First-principles data

Compound & Space group & System & Method & Remark & Result & experiment \\
\hline
Ti$_3$SnS$_8$ & P-4 & - & GFN1-xTB (tight binding) & doubtful: it relaxed to a cell whose proportions differ from the given one's by over 8% & harmonic average of the effective mass of holes over crystal directions 2.181 mₑ; Hill shear modulus 6.33 GPa; Hill Young's modulus E$_H$ 17.16 GPa; c$_{11}$ 25.20 GPa; c$_{12}$ 14.91 GPa & - \\
ordered AlSe$_{0.5}$S$_{0.5}$ & P3m1 & +3% biaxial strain in the (0001) plane & PBE+D3(BJ) & - & harmonic average of the effective mass of holes over crystal directions 0.482 mₑ; strain energy 14.90 meV per atom; average in-plane stress (tensile positive) 3.332 GPa & - \\
Sr$_3$BAsO$_3$ & P6$_3$/mmc & on the lattice of Ba3BAsO3 & r2SCAN+D3(BJ)-ATM & - & harmonic average of the effective mass of holes over crystal directions 0.904 mₑ & - \\
ordered Ta$_{0.5}$Nb$_{0.5}$N & Imm2 & - & revTPSS & - & harmonic average of the effective mass of holes over crystal directions 0.155 mₑ & - \\
AlGa$_2$ScO$_6$ & R3 & +1.2% shear strain between [11-20] and [1-100] & PBE & doubtful & harmonic average of the effective mass of holes over crystal directions 2.157 mₑ & - \\
La2O2Se & P-3m1 & +0.5% biaxial strain in the (10-10) plane & r²SCAN & - & harmonic average of the effective mass of holes over crystal directions 1.001 mₑ; strain energy 0.472 meV per atom; average in-plane stress (tensile positive) 0.880 GPa & - \\
ordered Sn$_{0.5}$Ge$_{0.5}$S$_{0.25}$Se$_{0.75}$ & Pm & +1.8% shear strain between [010] and [001] & rev-vdW-DF2 & - & harmonic average of the effective mass of holes over crystal directions 0.356 mₑ; strain energy 0.298 meV per atom; shear stress σ$_s$ 0.217 GPa & - \\
cubic PbCsBr$_3$ & - & -1.2% uniaxial strain along [110] & PBEsol & - & harmonic average of the effective mass of holes over crystal directions 0.133 mₑ; strain energy 0.275 meV per atom; uniaxial tensile stress (negative in compression) -0.168 GPa & unstrained PbCsBr3 (Pnma): hole mass 0.24 m_e (single crystal, angle-resolved photoelectron spectroscopy) \\
ordered In$_{0.2}$Ga$_{0.8}$P & I-4 & - & r²SCAN & - & harmonic average of the effective mass of holes over crystal directions 0.216 mₑ & - \\
ordered SnS$_{0.5}$Se$_{1.5}$ & P-3m1 & at 1 GPa & PBE+D3(BJ) & - & harmonic average of the effective mass of holes over crystal directions 0.522 mₑ & - \\
Ba3Y2O6 & I4/mmm & - & LDA & - & harmonic average of the effective mass of holes over crystal directions 1.414 mₑ & - \\
AlGa$_2$N$_3$ & P3m1 & +3% uniaxial strain along [11-20], other dimensions held & LDA & - & harmonic average of the effective mass of holes over crystal directions 0.491 mₑ; strain energy 11.29 meV per atom; uniaxial tensile stress (negative in compression) 11.09 GPa & - \\
ordered Sn$_{1.5}$Ge$_{1.5}$N$_4$ & C2 & -0.5% uniaxial strain along [100] & RPBE & - & harmonic average of the effective mass of holes over crystal directions 1.552 mₑ & - \\
thortveitite-type In$_2$Si$_2$O$_7$ & - & -2.4% uniaxial strain along [100] & PBE+D3 & doubtful & harmonic average of the effective mass of holes over crystal directions 2.157 mₑ & - \\
ordered Sc$_{0.5}$In$_{0.5}$N & R-3m & - & LAK & - & harmonic average of the effective mass of holes over crystal directions 0.448 mₑ & - \\
AsNbO4 & Pna21 & +2.4% uniaxial strain along [001] & GLLB-SC & doubtful & harmonic average of the effective mass of holes over crystal directions 4.179 mₑ & - \\